Calculations on a nanosheet of rhombohedral GeCrTe3 in R-3 (1 layer) with LDA yield an ionization potential of 5.07 eV.
Calculations on a nanosheet of monoclinic Sn2S3Se in Cm (2 layers) with PBE+D3 (remark: doubtful) yield an ionization potential of 6.33 eV.
With optB86b-vdW, we obtain for a nanosheet of InS an ionization potential of 6.47 eV.
With PBEsol, we obtain for the (010) surface of GaAlN2 in Cm (7.9 Å film) an ionization potential of 5.79 eV.
Calculations on a (11-20)-oriented surface of rhombohedral PbCdSSe in R3m (6.3 Å film) with PBE yield an ionization potential of 5.37 eV.
With LAK, we obtain for a sheet of Ge2SSe in Pmc21 (1 layer) an ionization potential of 4.87 eV. Measurements on Ge2SSe (alloy, Pnma) find an ionisation energy of 5.6 eV (XPS).
With rev-vdW-DF2, we obtain for a nanosheet of orthorhombic BSb in Fmm2 (1 layer) an ionization potential of 4.68 eV.
With HSEsol, we obtain for a vanadium dopant on a zirconium site (site 1 of 2) in a sheet of Zr2N2ClBr (1 in 8) (remark: doubtful) an ionization potential of 6.83 eV.
With PBEsol, we obtain for a nanosheet of trigonal PtS2 in P-3m1 (2 layers) an ionization potential of 5.51 eV.
Calculations on the (010) surface of FeAsCl in Pmn21 (22.9 Å film) with PBE (remark: doubtful) yield an ionization potential of 4.81 eV.
With r²SCAN+D3(BJ), we obtain for a nanosheet of beta-PbO (1 layer) an ionization potential of 5.00 eV.
With r²SCAN+D3(BJ), we obtain for a sheet of Hf4ZrSe10 in C2/m (1 layer) an ionization potential of 5.91 eV.